Be (P63/mmc) / r²SCAN / DOS within ~0.2 eV of E<sub>F</sub>: 0.056 states/eV per atom / shear modulus (VRH average): 166.5 GPa / Hill Young's modulus E<sub>H</sub>: 345.9 GPa / elastic stiffness coefficient c<sub>11</sub>: 329.7 GPa / elastic stiffness coefficient c<sub>12</sub>: 29.13 GPa / elastic stiffness coefficient c<sub>13</sub>: 3.59 GPa [lab value: shear modulus 150 GPa (polycrystal), Young's modulus 287 GPa (293 K), C11 292.3 GPa (hcp, single crystal, 298 K), C12 26.7 GPa (hcp, single crystal, 298 K), C13 14 GPa (single crystal, 300 K)]
3C-SiC (F-43m) / PBEsol / calculated minimum direct energy gap: 4.459 eV [lab value: smallest direct gap 6.0 eV (3C, 298 K)]
L12 LaPd<sub>3</sub>, biaxially strained by -1.2% in the (001) plane / PET-OMAD-S (machine-learned potential) / E<sub>strain</sub>: 7.860 meV atom⁻¹ / average in-plane stress (tensile positive): -5.784 GPa
rhombohedral NaO<sub>3</sub>Br (R3m) / PBEsol / hole effective mass (harmonic mean over directions): 0.921 m_0
Cu2O (Pn-3m), at 4 GPa / r²SCAN / lattice parameter a: 4.216 Å / volumetric mass density: 6.340 g/cm3 / average distance from each atom to its closest neighbor: 1.826 Å / minimum first-shell coordination distance d<sub>min</sub> of O: 1.826 Å / maximum first-shell O–neighbour separation r<sub>max</sub>: 1.826 Å / volumetric strain: -2.830 % [lab value: Cu2O (cuprite, Pn-3m) at ambient pressure: a = 4.27 Å (299 K), density 6.14 g/cm³ (from specific gravity)]
β-Sn, (001) biaxial strain, ε<sub>∥</sub> = +2.4%, ε<sub>⊥</sub> = 0 / PBE+D3(BJ) (remark: doubtful) / E<sub>strain</sub>: 11.19 meV atom⁻¹
trigonal ordered Sc<sub>0.5</sub>Al<sub>0.5</sub>N (P3m1), biaxially strained by -1.2% in the (0001) plane / PBEsol / frequency of the lowest Γ-point optical mode (negative values denote imaginary frequencies): 195.6 cm^-1 / average lattice thermal conductivity at 300 K: 74.05 W/m·K / lattice contribution to the thermal conductivity normal to the c axis at 300 K: 82.64 W/m·K / κ<sub>L</sub> along the c axis at 300 K: 56.85 W/m·K / isotropic average of the lattice thermal conductivity tensor at 300 K in the absence of isotopic disorder: 74.09 W/m·K
tetragonal TiTaC<sub>2</sub> (P4/mmm) / PBEsol / DOS within ~0.2 eV of E<sub>F</sub>: 0.293 states/eV per atom / mean carrier speed at the Fermi energy: 7.019 10⁵ m/s / shear modulus (VRH average): 229.7 GPa / Hill Young's modulus E<sub>H</sub>: 552.1 GPa / elastic stiffness coefficient c<sub>11</sub>: 603.8 GPa / elastic stiffness coefficient c<sub>12</sub>: 204.4 GPa